{"compound": "orthorhombic PtIr2Al6", "space_group": "Pmmm", "system": "(001)-plane biaxial strain: +1%", "method": "GGA-PBEsol", "density of states within about 0.2 eV of the Fermi level [states/eV per atom]": 0.409, "energy relative to the unstrained cell [meV/atom]": 3.885, "mean in-plane stress, positive in tension [GPa]": 3.455}
{"compound": "SrScZnTaO6", "space_group": "F-43m", "method": "GGA-PBE", "volume [Å³ per atom]": 12.7}
{"compound": "β-lithium aluminide", "method": "MS2", "volume [Å³ per atom]": 15.8}
{"compound": "B2 PtMn", "space_group": "Pm-3m", "method": "GGA-PBEsol", "remark": "not the ground state", "volume [Å³ per atom]": 14.5, "measured": "PtMn (P4/mmm): volume = 13.79 Å³/atom (diffraction)"}